Computed values

r2SCAN run on Y₃InO (yttrium indium oxide) [P6₃/mmc], point defect La_Y, La doping level: 16.7% finished: lattice constant a = 6.872 Å, lattice constant c = 5.621 Å, mean distance from the doped site to its 2 nearest neighbours = 2.619 Å, change in volume per atom = 3.358 %
PBEsol run on PtPd₂Te₆ (platinum palladium telluride), thin (112̄0)-oriented layer, approximately 10 Å in thickness, {10-10}-oriented with respect to the parent hexagonal axes finished: lattice constant a = 6.509 Å, lattice constant b = 9.559 Å, mean distance to the nearest neighbour = 2.639 Å, height between the outermost atoms = 9.074 Å
r2SCAN+rVV10 run on PdSiS₂Se [C2/m], point defect P_Se, 1-in-6 replacement finished: lattice constant a = 14.26 Å, lattice constant b = 3.435 Å, lattice constant c = 9.172 Å, mean distance from the doped site to its 3 nearest neighbours = 2.231 Å, change in volume per atom = -0.455 %
r2SCAN run on hexagonal pentatitanium trisilicide, point defect In_Ti (15-fold site), 1-in-20 replacement finished: lattice constant a = 7.458 Å, lattice constant c = 5.139 Å, mean distance from the doped site to its 15 nearest neighbours = 3.062 Å, change in volume per atom = 0.912 %
r2SCAN run on breyite (CaSiO3) [P-1], Cu substituting for Ca (site 3 of 3), 1 in 6 finished: lattice constant a = 6.755 Å, lattice constant b = 6.658 Å, lattice constant c = 9.296 Å, change in volume per atom = 0.715 %
r2SCAN run on Cu2Sn [P4/nmm], Cd substituting for Sn, 1 in 8 finished: lattice constant a = 3.869 Å, lattice constant c = 6.257 Å, mean distance from the doped site to its 9 nearest neighbours = 2.761 Å, change in volume per atom = -0.521 %
r2SCAN run on epsilon-Fe2N-type ditungsten carbide finished: lattice constant a = 5.234 Å, lattice constant c = 4.748 Å [experiment: a = 5.19, c = 4.724 Å (neutron powder diffraction)]
r2SCAN run on ordered Ge₀.₁₂₅Si₀.₈₇₅ [R3̄m], point defect Sb_Si (next to 6 Si), 1-in-28 replacement finished: lattice constant a = 4.899 Å, lattice constant c = 25.48 Å, mean distance from the doped site to its 6 nearest neighbours = 2.687 Å, change in volume per atom = 2.399 %
r2SCAN run on Ga₆AlP₇ (gallium aluminum phosphide) [R3m], point defect Te_P (site 3 of 7), 1-in-21 replacement finished: lattice constant a = 3.884 Å, lattice constant c = 66.43 Å, mean distance from the doped site to its 4 nearest neighbours = 2.662 Å, change in volume per atom = 1.957 %
r2SCAN run on Sc₈As₄S₃ [C2/m] finished: lattice constant a = 10.64 Å, lattice constant b = 10.65 Å, lattice constant c = 7.509 Å, β of the conventional cell = 134.7 °
r2SCAN run on Cs₂Al₂P₂O₉ [P1̄], point defect Ga_Al, 1-in-4 replacement finished: lattice constant a = 4.926 Å, lattice constant b = 7.166 Å, lattice constant c = 8.078 Å, mean distance from the doped site to its 4 nearest neighbours = 1.826 Å, change in volume per atom = 0.309 %
r2SCAN run on AuAsTe [C2/m] finished: lattice constant a = 11.79 Å, lattice constant b = 3.861 Å, lattice constant c = 6.986 Å, density = 8.604 g/cm³, mean distance to the nearest neighbour = 2.554 Å, β of the conventional cell = 104.1 °